Compound & Space group & Case & Method & Remark & Result & expt. \\
\hline
CdAl₂ & P3̄m1 & - & PET-OMat-S (machine-learned potential) & - & E_f 0.10 eV per atom & - \\
indium monotelluride & P6₃/mmc & constrained to the InSe lattice & PBE+D3(BJ) & doubtful & elastic modulus C44 14.58 GPa; polycrystalline Poisson's ratio ν (Hill average) 0.368 & - \\
PbCdS₂ & P4/mmm & constrained to the SnCdS₂ lattice & DFT-PBE & - & density of states within about 0.2 eV of the Fermi energy 0.136 states/eV per atom; shear modulus (VRH average) 32.30 GPa; aggregate Young's modulus Y (VRH) 84.06 GPa; elastic modulus C11 111.6 GPa; elastic modulus C12 67.81 GPa; elastic modulus C13 31.70 GPa & - \\
YGaAlN₃ & P3m1 & constrained to the YScAlN₃ lattice & DFT-PBE & - & nearest-neighbor distance averaged over all atoms 2.216 Å; average of the 6 shortest interatomic distances from the Ga site 2.236 Å & - \\
Ca₂TiVO₆ & P4/mmm & - & DFT-PBEsol & - & E_f -3.01 eV per atom & - \\
SnReSTe₃ & P3m1 & - & r2SCAN+rVV10 & - & density of states within about 0.2 eV of the Fermi energy 0.615 states/eV per atom & - \\
cubic lanthanum aluminate & Pm3̄m & +3% strain along the [110] axis, no transverse cell relaxation & PBE+D3(BJ) & - & calculated minimum vertical band gap 3.206 eV & unstrained LaAlO3 (R-3c): band gap 5.6 eV (single crystal, optical measurement) \\
titanium dioxide & P6₄22 & - & r2SCANh & - & calculated minimum vertical band gap 4.811 eV & TiO2 (anatase, I41/amd): smallest direct gap 3.5 eV \\